{"formula": "Ce2AsSe", "sg": "P4/mmm", "xc": "r²SCAN+rVV10", "remark": "the magnetic order is undecided", "net spin moment [μB/atom]": 0.00}
{"formula": "M'-type YTaO4", "xc": "r2SCAN meta-GGA", "mass density [g cm⁻³]": 7.52, "E_compound − E_competing phases [meV per atom]": -65, "cohesive energy per atom [eV/atom]": 7.44, "experiment": "YTaO4 (M' monoclinic, P2/c): density 7.55 g/cm³ (lightly doped phosphor)"}
{"formula": "Sr2AgO2Br", "sg": "R-3m", "case": "(10-14) surface plane", "xc": "r²SCAN+rVV10", "ionization energy [eV]": 4.42}
{"formula": "LiSn3", "sg": "I4/mmm", "xc": "r²SCAN+rVV10", "average volume per atom [Å³/atom]": 24.2}
{"formula": "AcMg2Ga2", "sg": "P4/mmm", "xc": "r2SCAN meta-GGA", "average volume per atom [Å³/atom]": 24.4}
{"formula": "Os2B3", "sg": "P63/mmc", "case": "(10-12) surface plane", "xc": "r²SCAN+rVV10", "surface energy γ [J/m2]": 3.53}
{"formula": "Ga16PN15", "sg": "P3m1", "xc": "r²SCANh", "heat of formation [eV/atom]": -0.59}
{"formula": "AlB2-type HfB2", "sg": "P6/mmm", "case": "(11-22) surface plane", "xc": "r²SCAN+rVV10", "surface energy γ [J/m2]": 3.51}
{"formula": "Sr2CuO2Br", "sg": "R-3m", "xc": "r²SCAN+rVV10", "average volume per atom [Å³/atom]": 21.9, "experiment": "volume 22.21 Å³/atom (diffraction)"}
{"formula": "Sr2AgO2Cl", "sg": "R-3m", "xc": "r²SCAN+rVV10", "mass density [g cm⁻³]": 4.45, "E_compound − E_competing phases [meV per atom]": 24, "cohesive energy per atom [eV/atom]": 4.66}
{"formula": "wurtzite GaN", "sg": "P63mc", "case": "Zn substitutional on Ga", "xc": "the study of a defect (r²SCAN, against HSE06's band edges, with one trapped carrier's self-interaction removed)", "defect formation energy at mid-gap under the most favorable growth conditions [eV]": 1.57}
{"formula": "La2SbSe", "sg": "P4/mmm", "xc": "r²SCAN+rVV10", "heat of formation [eV/atom]": -1.89}